DFT results

Task: estimate the r2SCAN+D3(BJ) result for 1T-titanium(IV) sulfide.
Answer: atomic volume 19.0 Å^3/atom
As measured, it has a volume of 19.14 Å³/atom (diffraction).

Task: estimate the HSE06 hybrid DFT result for monoclinic Sr4Mg2BiAsSb2 [Pm] (in the Ba4Mg2BiAsSb2 lattice).
Answer: calculated minimum direct energy gap 1.318 eV

Q: What does PET-MAD-S 1.6 (machine-learned potential) give for cubic CaZrCl6 [Fm-3m]?
A: The atomic volume is 35.3 Å^3/atom.

Q: What does B3LYP give for tetragonal manganese gallium selenide [I-4]?
A: The lowest zone-center optical phonon frequency (negative if imaginary) is 76.82 cm^-1.

Q: What does DFT (PBEsol) give for orthorhombic Zr3Sn [Cmcm]?
A: The lowest zone-center optical phonon frequency (negative if imaginary) is 75.54 cm^-1.

Task: estimate the TM result for Hf2RuZn [Fm-3m].
Answer: atomic volume 17.1 Å^3/atom

Q: What does DFT (PBEsol) give for tetragonal MgTiTa [P4/nmm]?
A: The elastic stiffness constant C33 is 87.63 GPa, the elastic stiffness constant C44 is 65.33 GPa, the unscreened plasma energy averaged over polarisation directions is 3.714 eV, the intraband plasma frequency ωp (E ∥ ab) is 3.963 eV, the c-axis unscreened plasma energy is 3.158 eV and the mean ρ0 × λ over crystal directions is 12.29 10⁻¹⁶ Ω m².

Task: estimate the PET-MAD-S 1.6 (machine-learned potential) result for tetragonal Mg2Y2HgAu3 [I4mm] (remark: without LO-TO splitting).
Answer: highest phonon wavenumber at q = 0 (without LO–TO splitting) 224 cm^-1

Q: What does BEEF-vdW give for orthorhombic Ca3In2Ge [Cmmm]?
A: The atomic volume is 27.8 Å^3/atom.

Task: estimate the revTPSS result for Y2Ni2GeSi [P-6m2] (remark: doubtful: it includes the strain energy of another functional's geometry).
Answer: formation energy -0.81 eV atom⁻¹

Q: What does DFT (PBEsol) give for orthorhombic PrScPt2Zn [F222]?
A: The a is 5.659 Å, the b is 5.662 Å, the c-axis length is 12.33 Å, the mass per unit volume is 10.79 g/cm^3, the mean nearest-neighbor separation is 2.751 Å and the mean nearest-neighbour (NN) distance of praseodymium for a coordination number of 8 is 3.129 Å.

Task: estimate the HSE06 hybrid DFT result for triclinic BeCdGeS3O [P1] (+2% biaxial strain parallel to (010)).
Answer: calculated bandgap energy 2.90 eV

Task: estimate the rev-vdW-DF2 result for tetragonal TaNbCu3Al3 [P4mm] (-1.5% biaxial strain parallel to (001)).
Answer: N(E) within ~0.2 eV of EF 0.512 states/eV per atom

Task: estimate the HSE06 hybrid DFT result for orthorhombic Ca2PF [Pmmn] (+2% biaxial strain parallel to (001)).
Answer: calculated bandgap energy 2.04 eV

Task: estimate the PET-OMat-S (machine-learned potential) result for orthorhombic Y2Fe4SnSi3 [Amm2].
Answer: VRH shear modulus G 41.08 GPa, Hill-averaged Young's modulus 109.8 GPa, Poisson's ratio (Voigt–Reuss–Hill average) 0.336, polycrystalline P-wave velocity 5.179 km/s, polycrystalline transverse sound velocity 2.573 km/s and Debye temperature ΘD from the average sound velocity 340.0 K

Task: estimate the MACE-MPA-0 (machine-learned potential) result for trigonal Hf3NbAl2 [P-3m1].
Answer: formation energy -0.28 eV atom⁻¹